Calculated properties

formula, symmetry, system, theory, remark, highest-frequency Γ mode without LO–TO splitting [cm⁻¹], expt.
trigonal Mo2SSe2Te, P3m1, "ε_biax = +1.6% in the (0001) plane, all other strains zero", PBE+D3(BJ), without LO-TO splitting, 416, -
hexagonal LaZn3PAs2, P-6m2, -, PET-MAD-S 1.6 (machine-learned potential), without LO-TO splitting, 367, -
MgZnO2, Pmn21, -2% uniaxial strain along [010], revPBE+D3, without LO-TO splitting, 541, -
orthorhombic Hg4Se3Te, Pmm2, -, Stillinger-Weber (force field), without LO-TO splitting, 213, -
PdNiSi, P63/mmc, -, PET-OMat-S (machine-learned potential), without LO-TO splitting, 363, -
tetragonal RuPtNiAl3, P4mm, -, MACE-MPA-0 (machine-learned potential), without LO-TO splitting, 354, -
cubic Ta4GeC3, P-43m, -, PET-OMAD-S (machine-learned potential), without LO-TO splitting, 683, -
tetragonal BiAlO3, P4mm, -, PBE+D3(BJ), without LO-TO splitting, 674, -
hcp lithium, P6_3/mmc, "+3.6% shear, axes [11-20] and [1-100]", PET-OMat-S (machine-learned potential), without LO-TO splitting, 322, -
tetragonal Ge5S2Te3, I4/mmm, -, PET-MAD-S 1.6 (machine-learned potential), without LO-TO splitting, 221, -
CoCu, C2/m, -, PET-OMat-S (machine-learned potential), without LO-TO splitting, 278, -
rhombohedral VAl3O6, R3, -, MACE-MPA-0 (machine-learned potential), without LO-TO splitting, 675, -
orthorhombic barium titanate, -, at 2.5 GPa, GGA-PBEsol, without LO-TO splitting, 509, BaTiO3 (Amm2) at ambient pressure: highest zone-centre phonon = 532 cm⁻¹ (Raman scattering)
orthorhombic CuPb2Sn2, Ccc2, -, PET-OMAD-S (machine-learned potential), without LO-TO splitting, 142, -
lonsdaleite (carbon), P6_3/mmc, under biaxial strain of -2% in the (0001) plane, MACE-MPA-0 (machine-learned potential), without LO-TO splitting, 1262, "unstrained C (diamond, Fd-3m): highest zone-centre phonon = 1332 cm⁻¹ (single crystal, T2g, Raman)"
orthorhombic Ti2SiGe, Pmmm, -, DFT-LDA, without LO-TO splitting, 375, -
trigonal CuNiAl3, P3m1, -, SevenNet-0 (machine-learned potential), without LO-TO splitting, 326, -
wurtzite aluminum nitride, P6_3mc, -, MACE-MPA-0 (machine-learned potential), without LO-TO splitting, 723, "AlN (F-43m): highest zone-centre phonon = 646 cm⁻¹ (film, infrared spectroscopic ellipsometry)"
orthorhombic lanthanum aluminate, Imma, -, GGA-PBE, without LO-TO splitting, 727, -
V2O5, R-3m, -, GGA-PBEsol, doubtful: it relaxed to a cell whose proportions differ from the given one's by over 8%; without LO-TO splitting, 1050, V2O5 (Pmmn): highest zone-centre phonon = 992 cm⁻¹ (Raman spectroscopy)
tetragonal ScBN2, P4/mmm, -, GGA-PBEsol, without LO-TO splitting, 719, -
trigonal Ga3Al3N5P, P3m1, -, PET-MAD-S 1.6 (machine-learned potential), without LO-TO splitting, 786, -
triclinic SrH4As2O8, P-1, -, SevenNet-0 (machine-learned potential), without LO-TO splitting, 3279, -
orthorhombic KYHf2O6, Amm2, -, MACE-MPA-0 (machine-learned potential), without LO-TO splitting, 776, -
monoclinic Hf2Zr5N7, C2/m, -, PET-OMat-S (machine-learned potential), without LO-TO splitting, 504, -
monoclinic W2SiGeO8, Pm, -, SevenNet-l3i5+D3(BJ) (machine-learned potential), doubtful: it relaxed to a cell whose proportions differ from the given one's by over 8%; without LO-TO splitting, 943, -
CoNi4Si10, R-3m, -, GFN1-xTB (tight binding), without LO-TO splitting, 342, -
orthorhombic PdCoGe2, Pmn2_1, -, MACE-MPA-0 (machine-learned potential), without LO-TO splitting, 242, -
1T-hafnium diselenide, P-3m1, -, PBE+D3(BJ), without LO-TO splitting, 219, -
AgCoO2, R-3m, +3% shear strain between [0001] and [11-20], GGA-PBEsol, without LO-TO splitting, 625, -
CrPtAs, P-62m, -, SevenNet-0 (machine-learned potential), without LO-TO splitting, 229, -
tetragonal KCu2BN2, I4/mmm, -, DFT-LDA, without LO-TO splitting, 1645, -